Formula, Space group, Theory, Remark, Result, experimental value
BeKO₉P₃, "P2₁2₁2₁, No. 19", r2SCAN meta-GGA, -, band gap pressure coefficient 71.4 meV/GPa; calculated band-gap deformation potential dE_g/d ln V -2.58 eV; calculated slope of the minimum direct gap vs. ln(V/V0) -2.58 eV; bulk modulus of elasticity 36.2 GPa, -
AsIn₃P₂, "Cc, No. 9", r²SCAN+rVV10, -, band gap pressure coefficient 85.3 meV/GPa; calculated band-gap deformation potential dE_g/d ln V -5.73 eV; calculated slope of the minimum direct gap vs. ln(V/V0) -5.73 eV; bulk modulus of elasticity 67.1 GPa, -
MnPt2O6, P-31m, r2SCAN meta-GGA, -, band gap pressure coefficient 24.0 meV/GPa; calculated band-gap deformation potential dE_g/d ln V -5.10 eV; calculated slope of the minimum direct gap vs. ln(V/V0) -4.67 eV; d(log moment)/d(log volume) 1.00; bulk modulus of elasticity 213 GPa, -
Tl2Re3S6, C2/c, r2SCAN meta-GGA, -, band gap pressure coefficient -43.8 meV/GPa; calculated band-gap deformation potential dE_g/d ln V 1.85 eV; calculated slope of the minimum direct gap vs. ln(V/V0) 1.76 eV; bulk modulus of elasticity 42.3 GPa, -
OSeSrZn, "P6₃mc, No. 186", r2SCAN meta-GGA, -, band gap pressure coefficient 66.7 meV/GPa; calculated band-gap deformation potential dE_g/d ln V -4.12 eV; calculated slope of the minimum direct gap vs. ln(V/V0) -4.12 eV; bulk modulus of elasticity 61.8 GPa, -
K2Bi(IO3)5, Aem2, r2SCAN meta-GGA, -, band gap pressure coefficient -67.2 meV/GPa; calculated band-gap deformation potential dE_g/d ln V 2.09 eV; calculated slope of the minimum direct gap vs. ln(V/V0) 2.27 eV; bulk modulus of elasticity 31.1 GPa, -
Li4MnSn2Se7, Cc, r²SCAN+rVV10, -, band gap pressure coefficient 36.8 meV/GPa; calculated band-gap deformation potential dE_g/d ln V -1.22 eV; calculated slope of the minimum direct gap vs. ln(V/V0) -1.22 eV; d(log moment)/d(log volume) 0.03; bulk modulus of elasticity 33.1 GPa, -
orthorhombic cadmium stannate, -, r2SCAN meta-GGA, -, band gap pressure coefficient 24.8 meV/GPa; calculated band-gap deformation potential dE_g/d ln V -3.81 eV; calculated slope of the minimum direct gap vs. ln(V/V0) -3.99 eV; bulk modulus of elasticity 154 GPa, -
CuPS₄, "C2/c, No. 15", r²SCAN+rVV10, -, band gap pressure coefficient -109 meV/GPa; calculated band-gap deformation potential dE_g/d ln V 1.22 eV; calculated slope of the minimum direct gap vs. ln(V/V0) 0.48 eV; bulk modulus of elasticity 11.2 GPa, -
HoKS₂, "R-3m, No. 166", r²SCAN+rVV10, 4f levels left out, band gap pressure coefficient -45.8 meV/GPa; calculated band-gap deformation potential dE_g/d ln V 2.32 eV; calculated slope of the minimum direct gap vs. ln(V/V0) 2.32 eV; bulk modulus of elasticity 50.7 GPa, -
BaNb₂O₈Zr, "P-3m1, No. 164", r2SCAN meta-GGA, -, band gap pressure coefficient 4.8 meV/GPa; calculated band-gap deformation potential dE_g/d ln V -0.31 eV; calculated slope of the minimum direct gap vs. ln(V/V0) -0.98 eV; bulk modulus of elasticity 63.9 GPa, -
Li8TaO6, P-1, r2SCAN meta-GGA, -, band gap pressure coefficient -12.6 meV/GPa; calculated band-gap deformation potential dE_g/d ln V 1.34 eV; calculated slope of the minimum direct gap vs. ln(V/V0) 1.17 eV; d(log moment)/d(log volume) 0.19; bulk modulus of elasticity 106 GPa, -
O₈PRbSb₂, "C2/c, No. 15", r2SCAN meta-GGA, -, band gap pressure coefficient 91.5 meV/GPa; calculated band-gap deformation potential dE_g/d ln V -8.06 eV; calculated slope of the minimum direct gap vs. ln(V/V0) -8.63 eV; bulk modulus of elasticity 88.0 GPa, -
AgAuSe, "Cmcm, No. 63", r2SCAN meta-GGA, -, band gap pressure coefficient 25.8 meV/GPa; calculated band-gap deformation potential dE_g/d ln V -0.81 eV; calculated slope of the minimum direct gap vs. ln(V/V0) -0.73 eV; bulk modulus of elasticity 31.5 GPa, -
FeLaO₆SrV, "P1, No. 1", r²SCAN+U, -, band gap pressure coefficient -11.8 meV/GPa; calculated band-gap deformation potential dE_g/d ln V 2.07 eV; calculated slope of the minimum direct gap vs. ln(V/V0) 1.96 eV; d(log moment)/d(log volume) 0.15; bulk modulus of elasticity 175 GPa, -
AgBaInSe₃, "P2₁/m, No. 11", r²SCAN+rVV10, -, band gap pressure coefficient 79.5 meV/GPa; calculated band-gap deformation potential dE_g/d ln V -3.20 eV; calculated slope of the minimum direct gap vs. ln(V/V0) -3.20 eV; bulk modulus of elasticity 40.2 GPa, -
MgNiO₆Ti₂, "R3, No. 146", r²SCAN+U, -, band gap pressure coefficient -4.2 meV/GPa; calculated band-gap deformation potential dE_g/d ln V 0.79 eV; calculated slope of the minimum direct gap vs. ln(V/V0) 0.79 eV; d(log moment)/d(log volume) 0.04; bulk modulus of elasticity 188 GPa, -
ErLiS₂, "R-3m, No. 166", r2SCAN meta-GGA, 4f levels left out, band gap pressure coefficient -81.7 meV/GPa; calculated band-gap deformation potential dE_g/d ln V 4.23 eV; calculated slope of the minimum direct gap vs. ln(V/V0) 2.47 eV; bulk modulus of elasticity 51.8 GPa, -
lanthanum pentaphosphide, "P2₁/m, No. 11", r2SCAN meta-GGA, -, band gap pressure coefficient -38.2 meV/GPa; calculated band-gap deformation potential dE_g/d ln V 1.27 eV; bulk modulus of elasticity 33.1 GPa, -
LiPr2(CN2)2F3, C2/c, r2SCAN meta-GGA, 4f levels left out, band gap pressure coefficient 8.5 meV/GPa; calculated band-gap deformation potential dE_g/d ln V -0.83 eV; calculated slope of the minimum direct gap vs. ln(V/V0) -1.95 eV; bulk modulus of elasticity 97.8 GPa, -
lead zirconate, "Imma, No. 74", r2SCAN meta-GGA, -, band gap pressure coefficient -10.5 meV/GPa; calculated band-gap deformation potential dE_g/d ln V 1.71 eV; calculated slope of the minimum direct gap vs. ln(V/V0) 1.45 eV; bulk modulus of elasticity 163 GPa, PbZrO3 (Pbam): bulk modulus = 102 GPa
perovskite calcium titanate, "Pnma, No. 62", r2SCAN meta-GGA, -, band gap pressure coefficient 10.1 meV/GPa; calculated band-gap deformation potential dE_g/d ln V -1.94 eV; calculated slope of the minimum direct gap vs. ln(V/V0) -1.94 eV; bulk modulus of elasticity 191 GPa, "bulk modulus = 181 GPa (orthorhombic perovskite, 300 K, high-pressure XRD equation of state)"
C₆H₈CuIN₂, "P2₁/c, No. 14", r²SCAN+rVV10, -, band gap pressure coefficient -129 meV/GPa; calculated band-gap deformation potential dE_g/d ln V 1.52 eV; calculated slope of the minimum direct gap vs. ln(V/V0) 0.93 eV; bulk modulus of elasticity 11.8 GPa, -
Ba₂HfMnSe₅, "Cmc2₁, No. 36", r²SCAN+rVV10, -, band gap pressure coefficient -56.1 meV/GPa; calculated band-gap deformation potential dE_g/d ln V 2.36 eV; calculated slope of the minimum direct gap vs. ln(V/V0) 1.79 eV; d(log moment)/d(log volume) 0.09; bulk modulus of elasticity 42.1 GPa, -